DFT results

Crystal; Space group; System; Functional; Result; measured
TiAl3-type Pd3Ta; -; Ca_Pd (site 2 of 2), sublattice concentration 1/27; HISS; density of electronic states g(E) within roughly 0.4 eV on either side of the Fermi level 0.297 states/eV per atom; -
A15 Cr3Si; -; In_Si, sublattice concentration 1/8; SCAN; density of electronic states g(E) within roughly 0.4 eV on either side of the Fermi level 0.667 states/eV per atom; -
Al2Cu2Pd2TiHf; P-4m2; -; r²SCAN; density of electronic states g(E) within roughly 0.4 eV on either side of the Fermi level 0.416 states/eV per atom; -
NbTa2CrC4; R3m; Zr_Nb, sublattice concentration 1/4; PBEsol; "density of electronic states g(E) within roughly 0.4 eV on either side of the Fermi level 0.438 states/eV per atom; spin polarization near E_F 20.17 %; net spin magnetisation per cell 6.278 μ_B; maximum spin magnetic moment on a single atom 1.553 μ_B"; -
TiZrTe4; P2/m; Ge_Te (next to 1 Ti and 2 Zr), sublattice concentration 1/16; HSE06+D3(BJ); density of electronic states g(E) within roughly 0.4 eV on either side of the Fermi level 0.275 states/eV per atom; -
Pt2Ti2SSe7; P3m1; -; rVV10; density of electronic states g(E) within roughly 0.4 eV on either side of the Fermi level 0.410 states/eV per atom; -
CuPd2As; Fm-3m; Pd_As^{0}, supercell of 32 atoms; r²SCAN; density of electronic states g(E) within roughly 0.4 eV on either side of the Fermi level 0.486 states/eV per atom; -
NiCu3Te4; P-43m; Br_Te, sublattice concentration 1/16; PBEsol; density of electronic states g(E) within roughly 0.4 eV on either side of the Fermi level 0.631 states/eV per atom; -
SnMn3; P63/mmc; -; LDA; "density of electronic states g(E) within roughly 0.4 eV on either side of the Fermi level 1.415 states/eV per atom; spin polarization near E_F 46.19 %; maximum spin magnetic moment on a single atom 1.421 μ_B"; ordered moment 3 μB (for Mn, by neutron diffraction)
GaFe6Si; P4/mmm; -; HLE17; "density of electronic states g(E) within roughly 0.4 eV on either side of the Fermi level 0.782 states/eV per atom; spin polarization near E_F -58.33 %; maximum spin magnetic moment on a single atom 2.596 μ_B"; -
NiZr2Si3; Fmmm; Ti_Zr (next to 2 Ni and 10 Si), sublattice concentration 1/8; OFR2; density of electronic states g(E) within roughly 0.4 eV on either side of the Fermi level 0.308 states/eV per atom; -
HgIn6Te4; P-1; -; r²SCAN; density of electronic states g(E) within roughly 0.4 eV on either side of the Fermi level 0.324 states/eV per atom; -
Si2GeSn; Pmm2; v_Sn^{0} (next to 2 Ge and 2 Sn), supercell of 32 atoms; HSE12s; density of electronic states g(E) within roughly 0.4 eV on either side of the Fermi level 0.157 states/eV per atom; -
Al12W; Im-3; Cd_Al, sublattice concentration 1/24; r²SCAN; density of electronic states g(E) within roughly 0.4 eV on either side of the Fermi level 0.356 states/eV per atom; -
V6CrFe; P4/mmm; -; PBEsol; density of electronic states g(E) within roughly 0.4 eV on either side of the Fermi level 1.065 states/eV per atom; -
PbAgCs2Cl6; I4/m; Br_Cl (site 1 of 2), sublattice concentration 1/18; HSE06; density of electronic states g(E) within roughly 0.4 eV on either side of the Fermi level 0.116 states/eV per atom; -